{"formula": "MgSnAs2", "sg": "R3m", "xc": "SCAN", "remark": "doubtful: it includes the strain energy of another functional's geometry", "energy of formation [eV per atom]": -0.30}
{"formula": "Zr12Mn5Bi", "sg": "Immm", "xc": "PBE", "largest spin moment on one atom [μB]": 0.200}
{"formula": "Zn2SiO4", "sg": "I-42d", "xc": "PBE", "volume [Å³ per atom]": 11.7, "measured": "Zn2SiO4 (R-3): volume = 12.46 Å³/atom (diffraction)"}
{"formula": "Sb2WO6", "sg": "Aea2", "xc": "LDA", "hole mass (harmonic mean over directions) [m_e]": 1.915}
{"formula": "Ga4TeSe2S", "sg": "P3m1", "xc": "PBEsol+D3", "volume [Å³ per atom]": 24.7}
{"formula": "Bi4PO4I", "sg": "C2/m", "xc": "HSE06", "calculated band gap [eV]": 1.01}
{"formula": "TiMoS5", "sg": "Pmn2_1", "xc": "PBEsol", "volume [Å³ per atom]": 22.9}
{"formula": "Nb2WCN2", "sg": "Ima2", "xc": "LDA", "density of states within about 0.4 eV of the Fermi level [states/eV per atom]": 0.137}
{"formula": "GaTe", "case": "2D sheet, uniaxial strain εxx = +0.75%, x ∥ shortest lattice vector", "xc": "PBEsol", "energy relative to the unstrained cell [meV/atom]": 0.285, "uniaxial stress, positive in tension [N/m]": 0.431}
{"formula": "Pb4SnSeTe4", "sg": "P4mm", "xc": "LAK", "calculated band gap [eV]": 0.00}
{"formula": "Sc4YN5", "sg": "I4/mmm", "xc": "PBEsol", "density [g/cm³]": 4.737, "mean distance to the nearest neighbour [Å]": 2.213, "lattice constant a [Å]": 3.232, "lattice constant c [Å]": 22.74, "mean distance from the Y site to its 6 nearest neighbours [Å]": 2.318}
{"formula": "zinc-blende CdSe", "sg": "F-43m", "xc": "Stillinger-Weber (force field)", "remark": "without LO-TO splitting", "top optical phonon [cm⁻¹]": 260, "measured": "zone-centre TO phonon = 169 cm⁻¹ (zincblende, 300 K)"}
{"formula": "CSi5", "sg": "P3m1", "xc": "r²SCAN", "energy of formation [eV per atom]": 0.26}
{"formula": "ordered Hf0.5Zr0.5O2", "sg": "P-4m2", "xc": "r²SCAN", "remark": "doubtful: it includes the strain energy of another functional's geometry", "energy of formation [eV per atom]": -3.82}
{"formula": "MnFeCo", "sg": "P3m1", "case": "uniaxial [11-20] strain of +0.8%", "xc": "PBEsol", "mean transverse strain [%]": -0.151}
{"formula": "Y3TlZnP4", "sg": "P-43m", "case": "under 3 GPa", "xc": "HSE06@PBE", "calculated band gap [eV]": 1.18}
{"formula": "ordered Si0.5Ge0.5", "sg": "R3m", "case": "biaxially strained by +0.5% in the (11-20) plane", "xc": "GFN1-xTB (tight binding)", "remark": "doubtful: the gap is so narrow that the bands may be inverted", "hole mass (harmonic mean over directions) [m_e]": 0.166}
{"formula": "CdCoO3", "sg": "P4/mmm", "case": "at 8 GPa", "xc": "WC", "net moment [μB per atom]": 0.45}
{"formula": "MgZnO2", "sg": "P3m1", "case": "-1.5% uniaxial strain along [11-20]", "xc": "PBE", "mean transverse strain [%]": 0.518}
{"formula": "Cs2WF4Cl2", "sg": "P4/mmm", "xc": "PBE", "density [g/cm³]": 4.540, "mean distance to the nearest neighbour [Å]": 2.524, "lattice constant a [Å]": 4.258, "lattice constant c [Å]": 12.03, "mean distance from the Cs site to its 8 nearest neighbours [Å]": 3.332}
{"formula": "ordered ZnSn0.5Ge0.5O3", "sg": "C2/m", "case": "uniaxial [001] strain of -1%", "xc": "r²SCAN", "lattice constant a [Å]": 11.54, "lattice constant b [Å]": 3.107, "lattice constant c [Å]": 6.521, "density [g/cm³]": 6.124, "mean distance to the nearest neighbour [Å]": 1.910, "shortest distance from Ge to its first shell of neighbours [Å]": 1.842}
{"formula": "PdNiGe", "sg": "P4/nmm", "case": "+3% (001) biaxial strain, out-of-plane dimension fixed", "xc": "MACE-MPA-0 (machine-learned potential)", "energy relative to the unstrained cell [meV/atom]": 23.04, "mean in-plane stress, positive in tension [GPa]": 8.259}
{"formula": "TaN", "sg": "P63/mmc", "xc": "r2SCAN+rVV10", "volume [Å³ per atom]": 10.8, "measured": "volume = 9.89 Å³/atom (diffraction)"}
{"formula": "AuBi", "sg": "P4/mmm", "xc": "PBEsol", "density [g/cm³]": 14.63, "lattice constant a [Å]": 3.433, "lattice constant c [Å]": 3.910, "mean distance from the Au site to its 12 nearest neighbours [Å]": 3.222}
{"formula": "PbHfO3", "sg": "Amm2", "xc": "WC", "energy of formation [eV per atom]": -2.70}
{"formula": "ordered In0.5Ga0.5Se", "case": "2D sheet, uniaxial strain εxx = -1%, x ∥ shortest lattice vector", "xc": "PBEsol", "remark": "doubtful", "ionization potential [eV]": 6.00}
{"formula": "Sn", "sg": "P6_3/mmc", "xc": "r²SCAN", "bulk modulus [GPa]": 44, "measured": "Sn (β, I41/amd): bulk modulus = 58.2 GPa (293 K)"}
{"formula": "Fe3Co2Mn", "sg": "P4/mmm", "xc": "revPBE", "density of states within about 0.2 eV of the Fermi level [states/eV per atom]": 0.726, "spin polarisation near the Fermi level [%]": 30.41, "largest spin moment on one atom [μB]": 2.815}
{"formula": "ordered Mg0.5Zn0.5SnO2", "sg": "Imm2", "case": "under 3 GPa", "xc": "r2SCAN+rVV10", "volume [Å³ per atom]": 15.2}
{"formula": "Ag2CuSn", "sg": "Pmm2", "case": "under 20 GPa", "xc": "PBE", "density of states within about 0.2 eV of the Fermi level [states/eV per atom]": 0.233}
{"formula": "CaPbTi2O5Te", "sg": "Amm2", "xc": "SevenNet-l3i5 (machine-learned potential)", "remark": "without LO-TO splitting", "top optical phonon [cm⁻¹]": 777}
{"formula": "Cd2SnMgS4", "sg": "Pmm2", "xc": "PBE0@PBE", "calculated smallest direct gap [eV]": 3.165}